DFT results

r2SCAN run on hexagonal NaCa4 (P6_3/mmc, no. 194) finished: volume = 43 Å³/atom
r2SCAN run on Ca3P2 (P-3m1) finished: volume = 27 Å³/atom
r2SCAN+rVV10 run on Sc2AlSi2 (P4/mbm) finished: volume = 17 Å³/atom
r2SCAN+rVV10 run on Cd2As3I (C2/c) finished: volume = 27 Å³/atom [lab value: volume = 26.35 Å³/atom (diffraction)]
vdW-DF3-opt2 run on TlIr2O4 (P2/m) finished: volume = 15 Å³/atom
r2SCAN+rVV10 run on orthorhombic NdAuAs2 (Cmme, no. 67) finished: volume = 22 Å³/atom
r2SCAN+rVV10 run on trigonal CsSb3Te2 (P-3m1, no. 164) finished: volume = 35 Å³/atom
r2SCAN run on hexagonal HfZrN2 (P6_3/mmc, no. 194) finished: volume = 12 Å³/atom
r2SCAN run on Pd2PtTl3 (P-3m1) finished: volume = 19 Å³/atom
r2SCAN+rVV10 run on trigonal Li2SnI6 (P-31m, no. 162) finished: volume = 35 Å³/atom
r2SCAN+rVV10 run on B2 PdAl finished: volume = 14 Å³/atom
r2SCAN run on monoclinic Sr3ZnSi2O8 (C2/c, no. 15) finished: volume = 13 Å³/atom
r2SCAN run on monoclinic GeOsS (P2/m, no. 10) finished: volume = 17 Å³/atom
HSE06 run on cubic Cd6PtO8 (Fm-3m, no. 225) finished: volume = 14 Å³/atom
r2SCAN run on tetragonal Ta4NiSi (P4/mcc, no. 124) finished: volume = 16 Å³/atom
optB86b-vdW run on monoclinic LuTiO3Cl (C2/m, no. 12) finished: volume = 14 Å³/atom
r2SCAN+rVV10 run on hexagonal Ca2PtAuAs2 (P-6m2, no. 187) finished: volume = 22 Å³/atom
r2SCAN run on monoclinic Zr(SeO3)2 (P2_1, no. 4) finished: volume = 16 Å³/atom
r2SCAN+rVV10 run on Mg9Se8I2 (P-4m2) finished: volume = 28 Å³/atom
r2SCAN run on tetragonal La3O4Cl (P4/mmm, no. 123) finished: volume = 20 Å³/atom
r2SCAN+rVV10 run on cubic RbAu (Pm-3m, no. 221) finished: volume = 33 Å³/atom [lab value: volume = 34.64 Å³/atom (diffraction)]
r2SCAN run on NaLiZnS2 (I-4m2) finished: volume = 19 Å³/atom
r2SCAN run on tetragonal HfZr2Au (P4_2/mmc, no. 131) finished: volume = 21 Å³/atom
r2SCAN+rVV10 run on triclinic HgCrF8 (P-1, no. 2) finished: volume = 13 Å³/atom
r2SCAN+rVV10 run on orthorhombic CaAg2Cl4 (Cmmm, no. 65) finished: volume = 24 Å³/atom
r2SCAN run on Li6Pt7Al16 (Fm-3m) finished: volume = 16 Å³/atom
rev-vdW-DF2 run on orthorhombic CdBe2Br6 (Pmm2, no. 25) finished: volume = 27 Å³/atom
r2SCAN+rVV10 run on rhombohedral TlYTe2 (R3m, no. 160) finished: volume = 34 Å³/atom
r2SCAN run on Ag3Co(CN)6 (P-31m) finished: volume = 18 Å³/atom
r2SCAN+rVV10 run on BaZnBi2 (I4/mmm) finished: volume = 32 Å³/atom
r2SCAN+rVV10 run on tetragonal RbSrBi (P4/nmm, no. 129) finished: volume = 47 Å³/atom
r2SCAN run on orthorhombic K2Au3 (Immm, no. 71) finished: volume = 27 Å³/atom [lab value: volume = 27.04 Å³/atom (diffraction)]